Formula	Symmetry	Case	Method	Result	experiment
ZrP2S6	Fdd2	(100)-plane biaxial strain: -1.2%	PET-MAD-S 1.6 (machine-learned potential)	cell volume per atom 27.7 Å3/atom	-
InCu7O4	R-3m	-	GGA-PBE	formation enthalpy -0.40 eV atom⁻¹	-
CsCl-type LiPb	-	-	GGA-PBE	cell volume per atom 22.9 Å3/atom	volume = 21.84 Å³/atom (diffraction)
nickel monosilicide (NiSi)	Pmmn	uniaxial strain ε = -3% along [001]	r²SCAN	distance from silicon to the furthest atom in its first coordination sphere 2.632 Å; average Poisson strain 1.002 %	-
SnSi3O8	P-4	-	optB86b-vdW	calculated VBM–CBM gap 3.75 eV	-
ordered Mg0.5Zn0.5I2	P2/m	-	PBE+D3(BJ)	m_h* (harmonic average over directions) 0.656 m0; G_H 10.45 GPa; VRH-averaged elastic modulus E 26.54 GPa; Poisson's ratio (Voigt–Reuss–Hill average) 0.270	-
indium niobate (InNbO4)	Cmmm	with the lattice vectors of BiNbO4	HSEsol	calculated VBM–CBM gap 2.99 eV	-
copper gallium oxide (CuGaO2)	P3m1	-	r²SCAN+D3(BJ)-ATM	calculated VBM–CBM gap 0.00 eV	CuGaO2 (delafossite): optical gap = 3.6 eV (direct absorption edge)